Calculated properties

HSE06 run on Ba2GaO3Br (P4/nmm), at 6 GPa finished: volume = 17.2 Å³/atom
HSE06 run on Na2ZrSeO6 (R-3) finished: volume = 11.0 Å³/atom
BEEF-vdW run on AgAl3NiRh (Amm2, #38) finished: volume = 14.1 Å³/atom
r²SCAN run on Cd2HgTe5Zn2 (R3m, #160), R3m order with 30% unlike pairs finished: volume = 32.6 Å³/atom
r2SCAN+D3(BJ) run on NbSBr2 (C2) finished: volume = 26.2 Å³/atom
r²SCAN run on Al4CuNi (P3m1, #156), -1% biaxial strain in the (10-10) plane finished: volume = 13.6 Å³/atom
r²SCAN run on As4Ga4HgS (R3m, #160), -1.2% biaxial strain in the (10-10) plane finished: volume = 22.9 Å³/atom
MACE-MPA-0 (machine-learned potential) run on L12 Fe3Ga (Pm-3m), -1.5% uniaxial strain along [111] finished: volume = 12.2 Å³/atom; vs expt.: unstrained Fe3Ga (Pm-3m): volume = 12.67 Å³/atom (diffraction)
r²SCAN run on Co2Fe4Ni3Pt (Amm2, #38), at 6 GPa finished: volume = 11.3 Å³/atom
SOGGA run on AgInSc4Zn2 (R-3m, #166) finished: volume = 19.3 Å³/atom
OFR2 run on AuAgCu2In (R3m) finished: volume = 16.1 Å³/atom
MACE-MPA-0 (machine-learned potential) run on Mn5Ir4 (I4/mmm), at 12 GPa (remark: not the ground state) finished: volume = 12.1 Å³/atom
PBEsol run on GaKSe2 (I-42d, #122) finished: volume = 28.5 Å³/atom
r²SCAN run on In6N2P3Sb (Pm, #6), +0.5% biaxial strain in the (010) plane finished: volume = 23.3 Å³/atom
r²SCAN run on Al5Ta (R32, #155) finished: volume = 15.9 Å³/atom
PBEsol run on Al5Ni2Ru2Si3 (Fmm2, #42) finished: volume = 14.7 Å³/atom
optPBE-vdW run on C3N2Ti6 (C2/m, #12), -3% biaxial strain in the (010) plane finished: volume = 10.5 Å³/atom
HSE06 run on CoFe3Ni7Pt (Pmmm, #47), -0.5% biaxial strain in the (001) plane finished: volume = 11.7 Å³/atom
rVV10 run on Se10Ti4Zr (P-3m1, #164), at 1 GPa finished: volume = 22.5 Å³/atom
SevenNet-l3i5 (machine-learned potential) run on CuNiSiSr (R3m, #160) finished: volume = 19.1 Å³/atom
rev-vdW-DF2 run on S2Sn (R-3m, #166), +2.4% uniaxial strain along [1-100] finished: volume = 23.7 Å³/atom
HSE06 run on AlGa2N3 (P3m1, #156) finished: volume = 11.0 Å³/atom
PET-MAD-S 1.6 (machine-learned potential) run on Hg2PbTe4Zn (R3m, #160) finished: volume = 28.7 Å³/atom
rVV10 run on C8H12N4 (P-1, #2) finished: volume = 9.2 Å³/atom; vs expt.: volume = 9.86 Å³/atom (183 K, diffraction)
PBEsol run on Co4Cu5Ni (Cm, #8) finished: volume = 10.9 Å³/atom
HSE06 run on B3CCo2Gd2 (P1, #1), at 6 GPa finished: volume = 13.1 Å³/atom
PBEsol run on Sn6Si3C (R3m) finished: volume = 26.1 Å³/atom
r²SCAN run on MgScCuZn (P42/mmc) finished: volume = 17.1 Å³/atom
optB88-vdW run on O (Cmcm, #63), started as Cmcm finished: volume = 11.4 Å³/atom
HSE06 run on NbO7Y3 (Cmcm, #63), +1.6% biaxial strain in the (001) plane finished: volume = 13.3 Å³/atom
PBEsol run on Au2BiCu2Sn (Cmcm, #63) finished: volume = 18.7 Å³/atom
MACE-MPA-0 (machine-learned potential) run on Ge2Nb2PdPt (Pmc21, #26) finished: volume = 15.9 Å³/atom